Computed values

Q: What does SevenNet-l3i5 (machine-learned potential) give for PtCrO2 (R-3m) (remark: not the ground state)?
A: The volume is 11.7 Å³ per atom.

Q: What does DFT (PBEsol) give for Al₂RuFeO₆ (No. 146) (ε_biax = +1.5% in the (0001) plane) (remark: doubtful)?
A: The volume is 9.5 Å³ per atom.

Q: What does DFT (PBEsol) give for SiGe₃ (No. 187) (-1% [11̄00] uniaxial strain)?
A: The volume is 22.0 Å³ per atom.

Q: What does DFT (PBE) give for In2GaAsSb2 (Imm2)?
A: The volume is 31.9 Å³ per atom.

Q: What does DFT (PBE) give for YCr₄Si₂ (No. 136)?
A: The volume is 14.3 Å³ per atom.

Task: estimate the DFT (PBEsol) result for Sr₂RuTiO₆ (No. 87).
Answer: volume 11.8 Å³ per atom

Q: What does DFT (PBEsol) give for Bi₂O₂Se (bismuth oxyselenide) (No. 139)?
A: The volume is 18.2 Å³ per atom.
Measurements on Bi2O2Se (I4/mmm) find a volume of 18.49 Å³/atom (diffraction).

Q: What does r2SCAN meta-GGA give for V2H (I41/amd) (-3% biaxial strain in the (001) plane)?
A: The volume is 9.1 Å³ per atom.

Task: estimate the DFT (PBEsol) result for CuAlAsCl (No. 160).
Answer: volume 21.3 Å³ per atom

Task: estimate the DFT (PBE) result for BAl₂N₃ (No. 186).
Answer: volume 9.1 Å³ per atom

Q: What does DFT (PBEsol) give for Ag₃Sb (No. 221)?
A: The volume is 18.6 Å³ per atom.
When Ag3Sb (Pmm2) is measured, the volume is 18.69 Å³/atom (diffraction).

Q: What does DFT-LDA give for NiIn₃ (No. 221)?
A: The volume is 18.8 Å³ per atom.

Task: estimate the DFT (PBEsol) result for LaRu₃Si₂ (No. 191).
Answer: volume 16.3 Å³ per atom
Measurements on LaRu3Si2 (P63/m) find a volume of 16.55 Å³/atom (diffraction).

Q: What does MACE-MPA-0 (machine-learned potential) give for Au₂CuIn₃Sn₆ (No. 8)?
A: The volume is 26.3 Å³ per atom.

Task: estimate the r2SCAN meta-GGA result for SnPbSi2Ge4 (I-4) (+2% biaxial strain in the (001) plane).
Answer: volume 25.8 Å³ per atom

Task: estimate the DFT (PBE) result for Hf₂ZrNbO₈ (No. 25).
Answer: volume 11.2 Å³ per atom